Computed values

In experiments on Rh (Fm-3m), the volume is 13.75 Å³/atom (diffraction). Within PBE, rhodium (Fm-3m) is found to have a volume of 14 Å³/atom.